First-principles data

Within DFT (PBEsol), Y2Sc [Cmcm] (in the unit cell of La2Sc) is found to have a mean density of states in a window of roughly ±0.4 eV centred on E_F of 1.814 states/eV per atom, a Drude plasma energy ħω_p averaged over directions of 3.281 eV and a product of resistivity and electron mean free path, averaged over directions of 11.46 10⁻¹⁶ Ω m².

LuTaN2O [Ima2] was studied in r²SCAN-L, where its calculated bandgap equals 1.23 eV.

Within AM05, Li3Sc3Ag3Al2Ga [Imm2] (+1% biaxial strain in the (001) plane) is found to have a calculated bandgap of 0.00 eV.

Within r2SCAN meta-GGA, KAgPbF6 [P312] is found to have a density of 4.595 g/cc, a mean nearest-neighbour distance of 2.188 Å, a lattice constant a of 6.093 Å, a c-axis length of 5.262 Å and a mean K-site bond distance (CN = 6) of 2.669 Å.

Within OFR2, MnRh2Al [Fm-3m] is found to have a calculated bandgap of 0.00 eV.

Within MACE-MPA-0 (machine-learned potential), LaRhP [I4_1md] (uniaxial strain ∥ [110]: -2.4%, transverse dimensions constant) is found to have a strain energy per atom of 5.946 meV atom⁻¹ and a tension-positive uniaxial stress of -4.016 GPa.

Within DD-PBE0, Li2TlGaTe4 [I-4] is found to have a calculated minimum vertical band gap of 1.705 eV.

Na3Ca3P2Sb [P-62m] was studied in AM05, where its heat of formation equals -0.71 eV per atom.

Experiment gives ScN (Fm-3m) a highest zone-centre phonon of 340.7 cm⁻¹ (film, spectroscopic ellipsometry). rock-salt ScN [Fm-3m] (+3% uniaxial strain along [111]) was studied in DFT (PBEsol) (remark: without LO-TO splitting), where its maximum zone-center phonon frequency (no LO-TO splitting) equals 293 1/cm.

Na2LiAs [P63/mmc] was studied in PET-MAD-S 1.6+D3(BJ) (machine-learned potential), where its heat of formation equals -0.68 eV per atom.

Within r2SCAN meta-GGA, CaLaRu2Sn2 [P4mm] (+1.5% biaxial strain in the (001) plane) is found to have a lattice constant a of 4.661 Å, a c-axis length of 6.913 Å, a density of 6.841 g/cc, a mean nearest-neighbour distance of 2.834 Å, a distance from ruthenium to the closest atom in its first coordination shell of 2.704 Å and a largest Ru–ligand distance in the first coordination shell of 2.705 Å.

Within r2SCAN meta-GGA, Fr2NbSeCl5 [I4mm] (-3% [001] uniaxial strain) is found to have a lattice constant a of 7.609 Å, a c-axis length of 10.33 Å, a density of 4.414 g/cc, a mean nearest-neighbour distance of 2.712 Å, a distance from niobium to the closest atom in its first coordination shell of 2.330 Å and a largest Nb–ligand distance in the first coordination shell of 2.580 Å.